Computed values

Nd<sub>2</sub>CuS<sub>4</sub> (I4/mmm) | PBEsol | theoretical E<sub>gap</sub>: 0.0 eV
PbZrO<sub>3</sub> (P4mm), +2% biaxial strain in the (001) plane | HSE06@PBE | theoretical E<sub>gap</sub>: 3.1 eV
Al<sub>3</sub>ScN<sub>4</sub> (P-43m) | AM05 | theoretical E<sub>gap</sub>: 3.2 eV
CuAu-ordered GaAlN2 (P-4m2), +3% shear strain between [110] and [001] | GW (G0W0 from PBE) | theoretical E<sub>gap</sub>: 4.0 eV
Cd2HgF6 (P-3m1), -3% biaxial strain in the (0001) plane | r2SCAN | theoretical E<sub>gap</sub>: 2.4 eV
CdZnS<sub>2</sub> (R3m) | PBEsol | theoretical E<sub>gap</sub>: 1.3 eV
BaCaZr<sub>2</sub>O<sub>6</sub> (Pmm2) | PW91 | theoretical E<sub>gap</sub>: 3.2 eV
Ba<sub>2</sub>ScTaO<sub>6</sub> (P4/mmm) | revPBE | theoretical E<sub>gap</sub>: 1.2 eV; vs experiment: Ba2ScTaO6 (Fm-3m): band gap 4.66 eV (powder, diffuse reflectance)
Sr<sub>3</sub>CaSe<sub>4</sub> (Cmmm), -2.4% biaxial strain in the (001) plane, other dimensions held | r2SCAN | theoretical E<sub>gap</sub>: 2.5 eV
In<sub>3</sub>GaSe<sub>4</sub> (P3m1), +5.4% shear strain between [1-100] and [0001] | HSE06@PBE | theoretical E<sub>gap</sub>: 0.9 eV
zinc-blende SiGe (F-43m) | PBEsol0 | theoretical E<sub>gap</sub>: 1.7 eV; vs experiment: Si0.5Ge0.5 (alloy, amorphous): optical gap 1.45 eV (film, hydrogenated a-Si,Ge:H, about 50 at.% Ge, glow discharge, Tauc plot)
Y<sub>2</sub>InGaO<sub>6</sub> (P-6m2), +1% biaxial strain in the (0001) plane | PBEsol | theoretical E<sub>gap</sub>: 2.3 eV